At the SevenNet-0 (machine-learned potential) level, InGaAl2O6 (R3) (+0.75% biaxial strain in the (0001) plane) shows a V/N of 10.2 A^3/atom.
According to PBE, rhombohedral InBP2 (No. 160) has a V/N of 18.5 A^3/atom.
At the PBEsol level, trigonal MgCd2ZnO4 (magnesium cadmium zinc oxide) (No. 156) (ε_biax = -1.5% in the (0001) plane) shows a V/N of 13.8 A^3/atom.
At the EAM (force field) level, tetragonal intermetallic TiCoAgAl (No. 99) (ε_biax = -1.2% in the (001) plane) (remark: doubtful: it relaxed to a cell whose proportions differ from the given one's by over 8%) shows a V/N of 15.6 A^3/atom.
At the MACE-MPA-0 (machine-learned potential) level, CsOs2O6 (Fd-3m) (at 9 GPa) shows a V/N of 14.1 A^3/atom.
According to SevenNet-0 (machine-learned potential), orthorhombic Cd3Zn4O7 (cadmium zinc oxide) (No. 44) has a V/N of 14.2 A^3/atom.
At the PBEsol level, MgO (Fm-3m) shows a V/N of 9.3 A^3/atom. In experiments on it, the volume is 9.33 Å³/atom (298 K, diffraction).
At the LDA level, cubic perovskite CsCdF3 (No. 221) shows a V/N of 17.2 A^3/atom.
According to PBEsol, trigonal Cd3SeTe2 (No. 156) has a V/N of 32.3 A^3/atom.
According to r²SCAN, orthorhombic ordered Hf0.75Ti0.25N (No. 65) (ε_biax = +1% in the (100) plane) has a V/N of 11.2 A^3/atom.
At the PBEsol level, hexagonal MgY2C2 (magnesium yttrium carbide) (No. 187) shows a V/N of 17.9 A^3/atom.
According to PBEsol, monoclinic ordered Hf0.5Zr0.5O2 (No. 7) (-2.4% [001] uniaxial strain) has a V/N of 11.0 A^3/atom.
At the PBE level, trigonal Sn2CGe (No. 156) shows a V/N of 21.7 A^3/atom.
At the PET-OMAD-S (machine-learned potential) level, cubic Li (No. 225) shows a V/N of 20.2 A^3/atom. In the lab, it shows a volume of 21.35 Å³/atom (diffraction).
According to PBE+D4, BiTe (P-3m1) has a V/N of 33.7 A^3/atom. When it is measured, the volume is 33.94 Å³/atom (diffraction).
According to PBE, Fe6Co (C2/m) (-0.8% biaxial strain in the (001) plane) has a V/N of 11.4 A^3/atom.
According to PBE, orthorhombic intermetallic Ti2TaAl3 (No. 47) (ε_biax = +3% in the (100) plane) has a V/N of 17.2 A^3/atom.
According to MACE-MPA-0 (machine-learned potential), hexagonal intermetallic Pd8In3Bi (No. 187) has a V/N of 17.8 A^3/atom.
According to PET-OMAD-S (machine-learned potential), tetragonal Mg4NSbCl2 (No. 119) has a V/N of 19.3 A^3/atom.
According to PET-OMat-S (machine-learned potential), hexagonal Laves phase ScFe2 has a V/N of 14.1 A^3/atom. In the lab, ScFe2 (Fd-3m) shows a volume of 14.53 Å³/atom (diffraction).
According to PBE, trigonal HfW2N3 (hafnium tungsten nitride) (No. 164) (8 GPa) has a V/N of 10.5 A^3/atom.
At the PET-OMat-S (machine-learned potential) level, orthorhombic intermetallic GdGa (No. 63) (ε_biax = +1% in the (001) plane) shows a V/N of 25.0 A^3/atom.
At the MACE-MPA-0 (machine-learned potential) level, rhombohedral LiNbO3 (lithium niobium oxide) (No. 167) (12 GPa) shows a V/N of 10.4 A^3/atom. Experimentally, LiNbO3 (R-3c) at ambient pressure has a volume of 10.29 Å³/atom (diffraction).
According to PET-OMat-S (machine-learned potential), cubic CoRu3Si8 (cobalt ruthenium silicide) (No. 221) has a V/N of 14.7 A^3/atom.